Simulation summary

Q: What does HSE06 give for chalcopyrite AgInS2 (I-42d) (+2.25% biaxial strain in the (001) plane)?
A: The a-axis length is 6.044 angstrom, the length of lattice vector c is 10.98 angstrom, the mass density is 4.751 g/cm3, the average distance from each atom to its closest neighbor is 2.510 angstrom, the shortest S–neighbor distance in the first coordination shell is 2.480 angstrom and the distance from sulfur to the furthest atom in its first coordination sphere is 2.601 angstrom.
Experiment gives unstrained AgInS2 (chalcopyrite, I-42d) a = 5.82, c = 11.17 Å (298 K) and a density of 5 g/cm³ (low-temperature form).

Task: estimate the r2SCAN result for InPd2Pt3 (Fddd).
Answer: a-axis length 5.687 angstrom, unit-cell edge length b 7.894 angstrom, length of lattice vector c 16.90 angstrom, mass density 15.99 g/cm3, average distance from each atom to its closest neighbor 2.775 angstrom and shortest Pt–neighbor distance in the first coordination shell 2.759 angstrom

Task: estimate the HSE06+D3 result for In3Se2S (P3m1) (under 1.5 GPa).
Answer: a-axis length 3.936 angstrom, length of lattice vector c 24.44 angstrom, mass density 5.414 g/cm3, average distance from each atom to its closest neighbor 2.583 angstrom, shortest In–neighbor distance in the first coordination shell 2.524 angstrom and distance from indium to the furthest atom in its first coordination sphere 2.769 angstrom

Q: What does PBEsol give for GaPu (I4/mmm)?
A: The a-axis length is 6.186 angstrom, the length of lattice vector c is 8.464 angstrom, the mass density is 12.87 g/cm3, the average distance from each atom to its closest neighbor is 2.844 angstrom, the shortest Ga–neighbor distance in the first coordination shell is 2.635 angstrom and the distance from gallium to the furthest atom in its first coordination sphere is 2.635 angstrom.

Q: What does r2SCAN give for TiMoNi2Al4 (Pmm2)?
A: The a-axis length is 2.809 angstrom, the unit-cell edge length b is 4.342 angstrom, the length of lattice vector c is 9.050 angstrom, the mass density is 5.552 g/cm3 and the average distance from each atom to its closest neighbor is 2.535 angstrom.

Task: estimate the PBEsol result for TiWCo9Cu (R3m) (+0.75% uniaxial strain along [1-100]).
Answer: a-axis length 5.046 angstrom, length of lattice vector c 18.21 angstrom, mass density 10.29 g/cm3, average distance from each atom to its closest neighbor 2.461 angstrom, shortest W–neighbor distance in the first coordination shell 2.454 angstrom and distance from tungsten to the furthest atom in its first coordination sphere 2.552 angstrom

Q: What does r2SCAN give for Cr3Si-type PtMo3 (under 10 GPa)?
A: The a-axis length is 4.936 angstrom, the mass density is 13.34 g/cm3, the average distance from each atom to its closest neighbor is 2.541 angstrom, the shortest Pt–neighbor distance in the first coordination shell is 2.759 angstrom, the distance from platinum to the furthest atom in its first coordination sphere is 2.759 angstrom and the ΔV/V_0 is -3.246 %.
As measured, PtMo3 (A15, Pm-3n) at ambient pressure has a = 4.989 Å.

Task: estimate the r2SCAN result for T′-CuLa2O4.
Answer: a-axis length 3.992 angstrom, length of lattice vector c 12.60 angstrom, mass density 6.705 g/cm3, average distance from each atom to its closest neighbor 2.210 angstrom, shortest O–neighbor distance in the first coordination shell 1.996 angstrom and distance from oxygen to the furthest atom in its first coordination sphere 2.371 angstrom
Experiment gives CuLa2O4 (I4/mmm) a = 3.77, c = 13.25 Å (K2NiF4 type). Experiment gives CuLa2O4 (Cmce) a density of 7.03 g/cm³ (single crystal, annealed in N2).

Q: What does r2SCAN+rVV10 give for C3H12AlN (R3m)?
A: The a-axis length is 9.133 angstrom, the mass density is 0.944 g/cm3 and the average distance from each atom to its closest neighbor is 1.235 angstrom.

Q: What does r2SCAN give for PtSrGe3 (I4mm) (biaxial ε_∥ = -4.5%, (001) plane)?
A: The a-axis length is 4.311 angstrom, the length of lattice vector c is 10.57 angstrom, the mass density is 8.465 g/cm3, the average distance from each atom to its closest neighbor is 2.627 angstrom, the shortest Ge–neighbor distance in the first coordination shell is 2.473 angstrom and the distance from germanium to the furthest atom in its first coordination sphere is 2.665 angstrom.
Experiment gives unstrained PtSrGe3 (BaNiSn3 type, I4mm) a = 4.486, c = 10.136 Å (powder, X-ray Rietveld refinement).

Q: What does r2SCAN+rVV10 give for MoHfSnS6 (P3m1) (under 2 GPa)?
A: The a-axis length is 3.501 angstrom, the length of lattice vector c is 16.99 angstrom, the mass density is 5.392 g/cm3, the average distance from each atom to its closest neighbor is 2.498 angstrom, the shortest Hf–neighbor distance in the first coordination shell is 2.509 angstrom and the distance from hafnium to the furthest atom in its first coordination sphere is 2.510 angstrom.

Task: estimate the HSE06+D3 result for Ge2H6O2S (Cmcm) (remark: doubtful: two programs disagree under rVV10).
Answer: a-axis length 7.797 angstrom

Q: What does r2SCAN+rVV10 give for PtHfSe3Te (Cm) (under 1.5 GPa)?
A: The a-axis length is 13.95 angstrom, the unit-cell edge length b is 3.714 angstrom, the length of lattice vector c is 6.238 angstrom, the mass density is 8.425 g/cm3, the average distance from each atom to its closest neighbor is 2.567 angstrom and the mean distance d_avg of the 8 nearest atoms from the Hf site is 2.844 angstrom.

Task: estimate the HSE06+D3 result for β-PbO (Pbcm) (+1.6% [001] uniaxial strain).
Answer: a-axis length 6.029 angstrom, unit-cell edge length b 5.600 angstrom, length of lattice vector c 4.778 angstrom, mass density 9.192 g/cm3, average distance from each atom to its closest neighbor 2.216 angstrom and shortest Pb–neighbor distance in the first coordination shell 2.216 angstrom
Experimentally, PbO (Pbcm) has a = 5.876 Å (diffraction, on the paper's own axes). Experimentally, unstrained PbO (massicot, Pbcm) has a density of 9.4 g/cm³ (powder, pigment).

Task: estimate the HSE06 result for NbZnAgO4 (I-4) (biaxial ε_∥ = -0.75%, (001) plane).
Answer: a-axis length 5.185 angstrom, length of lattice vector c 8.773 angstrom, mass density 4.649 g/cm3, average distance from each atom to its closest neighbor 1.937 angstrom, shortest Ag–neighbor distance in the first coordination shell 2.392 angstrom and distance from silver to the furthest atom in its first coordination sphere 2.392 angstrom

Q: What does HSE06+D3 give for CO2-III (biaxial ε_∥ = +0.75%, (010) plane)?
A: The a-axis length is 5.622 angstrom, the unit-cell edge length b is 4.946 angstrom, the length of lattice vector c is 6.612 angstrom, the mass density is 1.590 g/cm3, the average distance from each atom to its closest neighbor is 1.162 angstrom and the shortest C–neighbor distance in the first coordination shell is 1.162 angstrom.
Measurements on unstrained CO2 (solid, Pa-3) find a density of 1582 kg/m³ (183 K).

Q: What does PBEsol give for GaAlIn2S4 (C2) (under 4 GPa)?
A: The a-axis length is 9.473 angstrom, the unit-cell edge length b is 7.390 angstrom, the length of lattice vector c is 5.925 angstrom, the mass density is 4.666 g/cm3, the average distance from each atom to its closest neighbor is 2.441 angstrom and the shortest Al–neighbor distance in the first coordination shell is 2.264 angstrom.

Task: estimate the rVV10 result for C5H16N2O10P2 (P-1) (under 1 GPa).
Answer: a-axis length 6.766 angstrom, unit-cell edge length b 9.398 angstrom, length of lattice vector c 10.41 angstrom, mass density 1.841 g/cm3, average distance from each atom to its closest neighbor 1.144 angstrom and shortest O–neighbor distance in the first coordination shell 0.981 angstrom

Task: estimate the r2SCAN result for SnCdK2 (Cmcm).
Answer: a-axis length 10.92 angstrom, unit-cell edge length b 8.587 angstrom, length of lattice vector c 6.448 angstrom, mass density 3.397 g/cm3 and average distance from each atom to its closest neighbor 3.256 angstrom

Q: What does HSE06 give for FeCuBr2I2 (P1)?
A: The a-axis length is 6.307 angstrom, the unit-cell edge length b is 6.342 angstrom, the length of lattice vector c is 6.948 angstrom, the mass density is 4.002 g/cm3, the average distance from each atom to its closest neighbor is 2.450 angstrom and the shortest Cu–neighbor distance in the first coordination shell is 2.495 angstrom.

Q: What does r2SCAN give for PbMgNaCs (Ama2) (+0.75% [001] uniaxial strain)?
A: The a-axis length is 6.708 angstrom, the unit-cell edge length b is 9.038 angstrom, the length of lattice vector c is 11.07 angstrom, the mass density is 3.834 g/cm3, the average distance from each atom to its closest neighbor is 3.248 angstrom and the shortest Pb–neighbor distance in the first coordination shell is 2.830 angstrom.

Task: estimate the r2SCAN result for ZnMgSSe (R3m).
Answer: a-axis length 4.002 angstrom, length of lattice vector c 39.38 angstrom, mass density 3.662 g/cm3 and average distance from each atom to its closest neighbor 2.417 angstrom

Q: What does rev-vdW-DF2 give for In2Al2Se3Te (Pm)?
A: The a-axis length is 6.871 angstrom, the unit-cell edge length b is 3.944 angstrom, the length of lattice vector c is 8.801 angstrom, the mass density is 4.673 g/cm3, the average distance from each atom to its closest neighbor is 2.532 angstrom and the β (conventional cell) is 105.0 deg.

Q: What does r2SCAN give for WV2N3 (P3) (biaxial ε_∥ = +1%, (0001) plane)?
A: The a-axis length is 5.038 angstrom, the length of lattice vector c is 5.432 angstrom, the mass density is 9.115 g/cm3, the average distance from each atom to its closest neighbor is 1.983 angstrom, the shortest V–neighbor distance in the first coordination shell is 1.920 angstrom and the distance from vanadium to the furthest atom in its first coordination sphere is 2.080 angstrom.

Q: What does r2SCAN+rVV10 give for TaMoS4 (P-6m2) (-1% [0001] uniaxial strain)?
A: The a-axis length is 3.254 angstrom, the length of lattice vector c is 12.21 angstrom, the mass density is 6.008 g/cm3, the average distance from each atom to its closest neighbor is 2.437 angstrom, the shortest Mo–neighbor distance in the first coordination shell is 2.422 angstrom and the distance from molybdenum to the furthest atom in its first coordination sphere is 2.422 angstrom.

Task: estimate the HSE06 result for ZnAl2O4 spinel (Fd-3m) (+3.6% biaxial strain in the (111) plane).
Answer: a-axis length 8.238 angstrom, mass density 4.365 g/cm3, average distance from each atom to its closest neighbor 1.940 angstrom, shortest Al–neighbor distance in the first coordination shell 1.932 angstrom, distance from aluminum to the furthest atom in its first coordination sphere 1.965 angstrom and lattice strain perpendicular to the (111) planes -1.879 %
When unstrained ZnAl2O4 (gahnite, Fd-3m) is measured, the density is 4.62 g/cm³. When unstrained ZnAl2O4 (gahnite, spinel, Fd-3m) is measured, a = 8.085 Å (299 K, X-ray diffraction).

Q: What does r2SCAN give for Ni2RhW (I4/mmm)?
A: The a-axis length is 3.658 angstrom, the length of lattice vector c is 7.472 angstrom, the mass density is 13.42 g/cm3, the average distance from each atom to its closest neighbor is 2.587 angstrom, the shortest W–neighbor distance in the first coordination shell is 2.587 angstrom and the distance from tungsten to the furthest atom in its first coordination sphere is 2.614 angstrom.

Task: estimate the PBEsol result for Au3Ag4In2 (C2/m).
Answer: a-axis length 9.467 angstrom, unit-cell edge length b 4.094 angstrom, length of lattice vector c 8.800 angstrom, mass density 13.07 g/cm3, average distance from each atom to its closest neighbor 2.872 angstrom and β (conventional cell) 111.1 deg

Q: What does rev-vdW-DF2 give for TaHfVSe6 (R3)?
A: The a-axis length is 6.151 angstrom, the length of lattice vector c is 18.44 angstrom, the mass density is 7.293 g/cm3 and the average distance from each atom to its closest neighbor is 2.570 angstrom.

Q: What does r2SCAN give for Lu2OS2 (P21/c) (under 5 GPa)?
A: The a-axis length is 7.983 angstrom, the unit-cell edge length b is 6.679 angstrom, the length of lattice vector c is 6.649 angstrom, the mass density is 8.185 g/cm3, the average distance from each atom to its closest neighbor is 2.373 angstrom and the shortest Lu–neighbor distance in the first coordination shell is 2.175 angstrom.

Task: estimate the PBEsol result for In3NSb2 (Cm) (remark: doubtful: the cells may differ in a second way, such as a distortion that only some of them made, so their differences needn't come from the stated change).
Answer: a-axis length 6.177 angstrom and β (conventional cell) 96.29 deg

Q: What does HSE06+D3 give for LiH3NI (P21)?
A: The a-axis length is 4.496 angstrom, the unit-cell edge length b is 5.999 angstrom, the length of lattice vector c is 7.442 angstrom, the mass density is 2.616 g/cm3, the average distance from each atom to its closest neighbor is 1.475 angstrom and the β (conventional cell) is 107.4 deg.